Simulation summary

Calculations on a neutral hafnium vacancy defect (v_{Hf}) (site 1 of 2) in ordered HfGe0.5Si0.5O4 (I-4m2, No. 119) (supercell of 36 atoms) with DFT (LDA) (remark: doubtful: the cell, or its vacuum, may be too small for this result) yield a calculated widest gap near the Fermi level of 3.333 eV and a calculated gap between filled and empty levels of 0.974 eV.
Calculations on Ge substituting for N (site 2 of 6) in InScN2 (Cm) (1 in 18) with DFT (LDA) (remark: doubtful: the moment doesn't fit the electron count, so bands are partly filled on this k-mesh) yield a calculated widest gap near the Fermi level of 0.625 eV and a calculated gap between filled and empty levels of 0.000 eV.
With DFT (LDA), we obtain for ordered In0.75Ga0.25Se0.75S0.25 (P3m1, No. 156) (-3% biaxial strain in the (0001) plane, indexed on the ordered cell) a calculated widest gap near the Fermi level of 0.745 eV and a calculated gap between filled and empty levels of 0.745 eV.
Calculations on As substituting for S (site 7 of 7) in Sn4S7Se (Pm) (1 in 14) with r2SCAN+rVV10 (remark: doubtful) yield a calculated widest gap near the Fermi level of 0.365 eV.
With DFT-PBE, we obtain for ordered Hf0.75Zr0.25O2 (I-42m, No. 121) a calculated widest gap near the Fermi level of 4.442 eV and a calculated gap between filled and empty levels of 4.442 eV.
Calculations on neutral interstitial oxygen (O_{i}) in SrPbTi2O6 (Amm2, No. 38) (supercell of 30 atoms) with optB86b-vdW yield a calculated widest gap near the Fermi level of 1.745 eV and a calculated gap between filled and empty levels of 1.745 eV. Measurements on Pb0.5Sr0.5TiO3 (alloy) find an optical gap of 3.55 eV (film).
With DFT-HSE06, we obtain for barium zirconium oxide (P4/mmm, No. 123) (at a (001) biaxial strain of +1.5%) a calculated widest gap near the Fermi level of 4.485 eV and a calculated gap between filled and empty levels of 4.485 eV. Experimentally, unstrained BaZrO3 (perovskite, Pm-3m) has a band gap of 5.0 eV (powder, optical spectroscopy).
Calculations on c-zirconium(IV) oxide with HSE06@PBE yield a calculated widest gap near the Fermi level of 5.332 eV and a calculated gap between filled and empty levels of 5.332 eV. As measured, it has a band gap of 5.8 eV (cubic fluorite, indirect).
Calculations on Cd2Zn3S3Se2 (Cm) with mBJ yield a calculated widest gap near the Fermi level of 2.158 eV and a calculated gap between filled and empty levels of 2.158 eV.
Calculations on a neutral aluminum vacancy defect (v_{Al}) in ScBi2AlO6 (R3, No. 146) (supercell of 40 atoms) with DFT-r2SCAN yield a calculated widest gap near the Fermi level of 2.378 eV and a calculated gap between filled and empty levels of 0.000 eV.
Calculations on YSc5N6 (P2/m) with DFT-r2SCAN yield a calculated widest gap near the Fermi level of 0.356 eV and a calculated gap between filled and empty levels of 0.356 eV.
Calculations on ordered Ge0.5Si0.5OS (C2, No. 5) with PBE0@PBE yield a calculated widest gap near the Fermi level of 4.306 eV and a calculated gap between filled and empty levels of 4.306 eV.